{"formula": "HfMoN2", "sg": "Imm2, no. 44", "xc": "PBE", "density of states within about 0.2 eV of the Fermi level [states/eV per atom]": 0.371}
{"formula": "MoReS4", "sg": "P-6m2, no. 187", "case": "lattice parameters set to MoReSe4 values", "xc": "LDA", "density of states within about 0.2 eV of the Fermi level [states/eV per atom]": 0.448}
{"formula": "O4RhSr2", "sg": "I4/mmm, no. 139", "xc": "PBEsol", "density of states within about 0.2 eV of the Fermi level [states/eV per atom]": 0.477, "spin polarisation near the Fermi level [%]": -36.82, "largest spin moment on one atom [μB]": 0.639}
{"formula": "NbPS2Sc", "sg": "R3m, no. 160", "xc": "r2SCAN+rVV10", "density of states within about 0.2 eV of the Fermi level [states/eV per atom]": 0.435}
{"formula": "Pd3Ru", "sg": "Pm-3m, no. 221", "xc": "PBE", "remark": "doubtful", "density of states within about 0.2 eV of the Fermi level [states/eV per atom]": 1.621, "mean Fermi velocity [10⁵ m/s]": 2.960}
{"formula": "TiNbSi2", "sg": "Immm", "case": "-1.2% uniaxial strain along [010]", "xc": "optB88-vdW", "density of states within about 0.2 eV of the Fermi level [states/eV per atom]": 0.506, "mean Fermi velocity [10⁵ m/s]": 5.169}
{"formula": "α-Cr", "xc": "LDA", "density of states within about 0.2 eV of the Fermi level [states/eV per atom]": 0.686, "mean Fermi velocity [10⁵ m/s]": 5.574, "shear modulus (Hill average) [GPa]": 127.0, "Young's modulus (Hill average) [GPa]": 334.5, "elastic constant C11 [GPa]": 577.3, "elastic constant C12 [GPa]": 169.1, "observed": "shear modulus 115.4 GPa, Young's modulus 280 GPa, C11 350 GPa (bcc, single crystal, 298 K), C12 67.8 GPa (bcc, single crystal, 298 K)"}
{"formula": "NiAs-type BiPt", "sg": "P6_3/mmc, no. 194", "xc": "r²SCAN", "density of states within about 0.2 eV of the Fermi level [states/eV per atom]": 0.436, "mean Fermi velocity [10⁵ m/s]": 9.425}
{"formula": "Au3Fe", "sg": "C2/m, no. 12", "xc": "PBEsol", "density of states within about 0.2 eV of the Fermi level [states/eV per atom]": 0.704, "mean Fermi velocity [10⁵ m/s]": 4.009, "spin polarisation near the Fermi level [%]": -61.75, "largest spin moment on one atom [μB]": 2.972, "observed": "Au3Fe (alloy, Fm-3m): ordered moment 3 μB (for Fe, SQUID magnetometry)"}
{"formula": "CuN2RbV", "sg": "P-4m2, no. 115", "xc": "PBE", "density of states within about 0.2 eV of the Fermi level [states/eV per atom]": 0.366, "spin polarisation near the Fermi level [%]": 63.21, "largest spin moment on one atom [μB]": 0.936}
{"formula": "PbTaTe3", "sg": "P6_3/mmc, no. 194", "case": "under 3 GPa pressure", "xc": "SCAN", "density of states within about 0.2 eV of the Fermi level [states/eV per atom]": 0.527}
{"formula": "GeHf2Si3", "sg": "C2, no. 5", "xc": "r²SCAN", "density of states within about 0.2 eV of the Fermi level [states/eV per atom]": 0.281}
{"formula": "CuErSn", "sg": "F-43m, no. 216", "xc": "r²SCAN", "density of states within about 0.2 eV of the Fermi level [states/eV per atom]": 2.360, "mean Fermi velocity [10⁵ m/s]": 0.394, "spin polarisation near the Fermi level [%]": -94.60, "largest spin moment on one atom [μB]": 2.846}
{"formula": "AsBiGa2", "sg": "P-4m2, no. 115", "case": "under 2 GPa pressure", "xc": "r²SCAN", "density of states within about 0.2 eV of the Fermi level [states/eV per atom]": 0.366, "mean Fermi velocity [10⁵ m/s]": 10.66}
{"formula": "PbSe3Sn", "sg": "R3m, no. 160", "xc": "PBE", "density of states within about 0.2 eV of the Fermi level [states/eV per atom]": 0.283}
{"formula": "MoReS3Se", "case": "nanosheet, under an in-plane biaxial strain of -1%", "xc": "PBEsol", "density of states within about 0.2 eV of the Fermi level [states/eV per atom]": 0.512, "energy relative to the unstrained cell [meV/atom]": 2.282, "mean in-plane stress, positive in tension [N/m]": -1.339}